Simulation summary

tetragonal Ni$_2$Ti$_2$GeSi (P4mm) was studied in r²SCAN, where its volume equals 13.6 Å³/atom.
Within r²SCAN, orthorhombic niobium (Fddd) (-0.75% biaxial strain in the (010) plane) (remark: without LO-TO splitting) is found to have a top optical phonon of 229 cm-1.
Within HISS, rhombohedral Pd$_2$MgSr (R-3m) is found to have a volume of 23.4 Å³/atom.
orthorhombic Co$_4$La$_2$SbAs$_3$ (Amm2) was studied in PBEsol+SOC, where its net moment equals 0.34 μB/atom.
monoclinic Cd$_2$MgCl$_6$ (C2/m) was studied in PBEsol+D3(BJ), where its hole mass (harmonic mean over directions) equals 1.749 m_e.
Within r²SCAN+D3(BJ), tetragonal Zr$_2$SiAsTe$_2$ (P-4m2) (+1.5% biaxial strain in the (001) plane) is found to have a density of states within about 0.2 eV of the Fermi level of 0.223 states/eV per atom, an energy relative to the unstrained cell of 5.665 meV/atom and a mean in-plane stress, positive in tension of 2.571 GPa.
Experiment gives CuKSe (P63/mmc) a volume of 24.06 Å³/atom (diffraction). hexagonal CuKSe (P6$_3$/mmc) was studied in PBEsol, where its volume equals 23.6 Å³/atom.
orthorhombic MoHf$_2$N (Immm) was studied in r²SCAN, where its density of states within about 0.2 eV of the Fermi level equals 0.621 states/eV per atom, its mean Fermi velocity equals 3.050 10⁵ m/s, its Drude plasma energy (mean over directions) equals 3.498 eV and its resistivity times mean free path, ρλ (mean over directions) equals 14.89 10⁻¹⁶ Ω m².
Within HISS, GeS2 (I-42d) (+2.4% biaxial strain in the (110) plane) is found to have a calculated smallest direct gap of 4.518 eV, an energy relative to the unstrained cell of 4.240 meV/atom and a mean in-plane stress, positive in tension of 1.169 GPa.
Within HSE06, orthorhombic Al$_2$CoTi (Cmmm) is found to have a calculated band gap of 0.00 eV.
trigonal VTiN (P3m1) was studied in PBEsol, where its density of states within about 0.2 eV of the Fermi level equals 0.419 states/eV per atom, its mean Fermi velocity equals 2.166 10⁵ m/s, its shear modulus (Hill average) equals 125.6 GPa, its Young's modulus (Hill average) equals 317.9 GPa, its elastic constant C11 equals 444.4 GPa and its elastic constant C12 equals 125.5 GPa.
cubic Na$_4$Br$_3$F (Pm-3m) was studied in PBEsol+D3(BJ), where its transverse speed of sound in a polycrystal equals 2.206 km/s and its elastic Debye temperature equals 259.6 K.
cubic distrontium silicide (Fm-3m) (-0.8% biaxial strain in the (001) plane) was studied in HSE06, where its calculated band gap equals 0.72 eV.
Ti2NbPt (Fm-3m) was studied in OFR2, where its energy of formation equals -0.55 eV/atom.
Within PBEsol, monoclinic GeSn$_2$Si (Cm) is found to have an energy of formation of 0.18 eV/atom.
tetragonal Fe$_2$GaV (P4/mmm) was studied in PBEsol, where its density of states within about 0.2 eV of the Fermi level equals 0.264 states/eV per atom, its mean Fermi velocity equals 2.180 10⁵ m/s, its shear modulus (Hill average) equals 126.8 GPa, its Young's modulus (Hill average) equals 323.8 GPa, its elastic constant C11 equals 393.5 GPa and its elastic constant C12 equals 156.0 GPa.
cubic ZnAuZrMg (F-43m) (on the lattice of MgZrAuAg) was studied in WC, where its lowest optical phonon at the zone centre (negative if imaginary) equals 100.5 cm⁻¹.
rhombohedral MoNbZr$_2$C$_3$ (R3m) was studied in LDA (VWN), where its density of states within about 0.2 eV of the Fermi level equals 0.502 states/eV per atom.
rhombohedral SnCdTe$_2$ (R-3m) (on the lattice of PbSnTe2) was studied in r²SCAN, where its calculated band gap equals 0.00 eV.
Within HSE06, AgSeO3 (P21/m) (+4.5% biaxial strain in the (001) plane) is found to have a lowest optical phonon at the zone centre (negative if imaginary) of -310.9 cm⁻¹.
Within optB88-vdW, ScNbMoGa (P4mm) (+1% biaxial strain in the (110) plane, other dimensions held) is found to have a density of states within about 0.2 eV of the Fermi level of 0.718 states/eV per atom, a mean Fermi velocity of 3.035 10⁵ m/s, an energy relative to the unstrained cell of 2.870 meV/atom and a mean in-plane stress, positive in tension of 2.582 GPa.
Within r²SCAN+rVV10, rhombohedral Sn$_8$S$_3$SeTe$_4$ (R-3m) (remark: doubtful: it includes the strain energy of another functional's geometry) is found to have an energy of formation of -0.36 eV/atom.
Within r²SCAN+D3(BJ), Zn2SnSiP4 (I-4) is found to have a volume of 20.4 Å³/atom.
Within optB88-vdW, Ti2TaCu6 (P6/mmm) (remark: doubtful: it includes the strain energy of another functional's geometry) is found to have an energy of formation of -0.07 eV/atom.